When hexagonal ThSrTe2 in No. 194 is calculated with HSEsol, the crystal density is 7.37 g cm⁻³ and the energy relative to competing phases is 99 meV/atom. When tetragonal Th3SiAs2 in No. 129 is calculated with PBE, the theoretical electronic band gap is 0.00 eV. When tetragonal CaCsSb in No. 129 is calculated with an optimally tuned hybrid (PBE-based), the tuned percentage of short-range HF exchange is 34.0 % and the spread of the WF selected for tuning is 4.60 Å². We ran r²SCAN on α-LiBO2 and found that its crystal density is 2.23 g cm⁻³ and its energy relative to competing phases is 6 meV/atom. Experiment gives it a density of 2.223 g/cm³ (298 K). We ran PBE on orthorhombic ZrP2 in No. 62 and found that its atomic volume is 16.8 A^3/atom. When it is measured, the volume is 16.69 Å³/atom (diffraction). When Na2TcI6 in R-3 is calculated with r²SCAN+rVV10, the crystal density is 4.69 g cm⁻³, the energy relative to competing phases is 8 meV/atom and the E_coh is 2.72 eV atom⁻¹. We ran PBE on chalcopyrite InAgSe2 in No. 122 and found that its crystal density is 5.46 g cm⁻³, its E_coh is 2.94 eV atom⁻¹ and its DOS at EF is 0.00 per eV per atom. Experiment gives InAgSe2 (I-42d) a density of 5.81 g/cm³ (chalcopyrite, X-ray) and a cohesive energy of 3.122 eV per atom (mass spectrometry). When hexagonal AlBaC3 in No. 191 is calculated with r²SCAN+rVV10, the atomic volume is 17.1 A^3/atom. When monoclinic Mn2KO4 in No. 11 is calculated with r²SCAN+U, the net magnetic moment μ is 0.00 μB per atom. We ran r²SCAN+U on orthorhombic FeOF in No. 74 and found that its crystal density is 1.96 g cm⁻³ and its energy relative to competing phases is 247 meV/atom. Experimentally, FeOF (rutile, P42/mnm) has a density of 4.58 g/cm³ (X-ray density, X-ray cell). When tetragonal GaNaS2 in No. 122 is calculated with r²SCAN, the crystal density is 2.86 g cm⁻³, the energy relative to competing phases is -32 meV/atom and the E_coh is 3.59 eV atom⁻¹. When CsCaBi in P4/nmm is calculated with r²SCAN with spin-orbit coupling, the r²SCAN spin-splitting energy ΔE at the VBM is 0.000 meV, the αR (VBM, r2SCAN) is 0.00 eV Å, the r2SCAN spin splitting at the conduction band minimum is 0.000 meV, the r²SCAN conduction-band-edge Rashba constant is 0.00 eV Å and the ΔE_valley (VBM, r2SCAN) is 0.000 meV.